Calculated properties

1. Ta3Sb [Pm-3n]: PET-MAD-S 1.6 (machine-learned potential) lowest optical phonon frequency at Γ (imaginary shown as negative) 75.08 cm-1
2. IrCoNb10 [C2/m, #12]: HSE06 theoretical band gap Eg 0.0 eV
3. Al2MgO4 spinel: GAM V/N 10 Å3/atom [experimental value: volume = 9.87 Å³/atom (diffraction)]
4. SrAg4As2 [R-3m, #166]: r2SCAN heat of formation -0.4 eV per atom
5. Ga2Sc3N5 [R3m]: HSE06 theoretical band gap Eg 3.3 eV
6. AlGaScN3 [Imm2, #44]: LMBJ effective mass of electrons 0.63 mₑ
7. TaGe [Cmcm, #63], at the lattice parameters of HfGe: HSE06 (remark: doubtful) average vF 6.168 10⁵ m/s
8. Ru2LaBaGe2 [P4mm, #99]: PBEsol bulk resistivity × MFP, basal plane 26.58 10⁻¹⁶ Ω m², ρ × λ parallel to the c axis 18.20 10⁻¹⁶ Ω m², Poisson's ratio (Hill) 0.241, aggregate compressional wave velocity VP 3.385 km s⁻¹, transverse wave speed cT in a polycrystalline solid 1.977 km s⁻¹, Debye temperature derived from elastic moduli 227.6 K
9. Sr3Al2As4 [C2/c], +1.5% biaxial strain in the (100) plane: HSE06 theoretical band gap Eg 1.9 eV
10. V2CGa [R-3m, #166]: r2SCAN bulk resistivity × MFP, basal plane 11.73 10⁻¹⁶ Ω m², ρ × λ parallel to the c axis 11.51 10⁻¹⁶ Ω m²
11. MgBeSe2 [P-4m2, #115]: r²SCAN+D4 static dielectric constant κ 8
12. 8H-ZnS [P63mc], at 12 GPa: optB86b-vdW theoretical smallest direct gap 2.650 eV [experimental value: ZnS (8H, P63mc) at ambient pressure: band gap = 3.83 eV]
13. ordered AgAuSe0.75S0.25 [Cm, #8]: r2SCAN (remark: doubtful: the cell and its end members may not have kept one structure) enthalpy of mixing ΔH_mix from the P21/m end members AgAuS and AgAuSe 3.416 meV atom⁻¹
14. Al2GaP2Sb [I-4m2, #119]: PBEsol+D3 elastic stiffness c13 58.07 GPa, elastic stiffness c33 112.7 GPa, elastic stiffness c44 48.70 GPa, Poisson's ratio (Hill) 0.281, empirically estimated Vickers hardness 5.877 GPa, aggregate compressional wave velocity VP 5.853 km s⁻¹
15. Mo2TiWTe8 [Pmm2, #25]: rVV10 lowest optical phonon frequency at Γ (imaginary shown as negative) 22.10 cm-1
16. BiSnInAu3 [R3, #146], under +3.6% shear between [11-20] and [1-100]: r2SCAN nearest-neighbor distance averaged over all atoms 2.862 Å, min. In–1NN distance 2.861 Å, maximum first-shell bond length around indium 3.174 Å
17. Al3AgNi2 [Cmmm, #65]: LDA (remark: without LO-TO splitting) highest Γ-point phonon frequency 356 cm-1
18. Al3B4N7 [R3m, #160], at 10 gigapascals: PBEsol lowest optical phonon frequency at Γ (imaginary shown as negative) 105.9 cm-1, average lattice thermal conductivity at room temperature 88.82 W/(m·K), in-plane (⊥ c) lattice thermal conductivity at room temperature 100.7 W/(m·K), lattice thermal conductivity in the c direction at room temperature 64.97 W/(m·K), lattice thermal conductivity (κxx + κyy + κzz)/3 at room temperature with one isotope per element 92.33 W/(m·K)
19. Al4Ti2Hf [I4/mmm, #139]: r2SCAN lattice parameter a 6.657 Å, length of lattice vector c 5.351 Å, volumetric mass density 5.352 g/cm³, nearest-neighbor distance averaged over all atoms 2.661 Å
20. CsClI6 [R-3m]: r2SCAN transverse wave speed cT in a polycrystalline solid 0.892 km s⁻¹, Debye temperature derived from elastic moduli 81.99 K
21. chalcopyrite SnZnN2, at 5 gigapascals: ωB97X V/N 13 Å3/atom
22. Na3PSe4 [Pmn21, #31]: vdW-DF3-opt1 effective mass of electrons 0.37 mₑ
23. ordered Ta1.5Nb0.5Cr [P4/mmm, #123]: SevenNet-0 (machine-learned potential) heat of formation -0.1 eV per atom
24. VNbC2 [Pmm2]: MACE-MPA-0 (machine-learned potential) heat of formation -0.2 eV per atom